Computed values

Formula  Symmetry  System  Functional  Volume [Å³/atom]  experimental value
trigonal ScTaS2  P-3m1, trigonal  -  DFT-PBE  16.3  -
cubic thallous fluoride  F-43m, cubic  -  DFT-r2SCAN  27.3  TlF (Pma2): volume = 21.63 Å³/atom (diffraction)
trigonal ZrNb2CN2  P3m1, trigonal  -  DFT-r2SCAN  11.4  -
cubic YAlS3  Pm-3m, cubic  pressure: 2.5 GPa  DFT-r2SCAN  19.0  -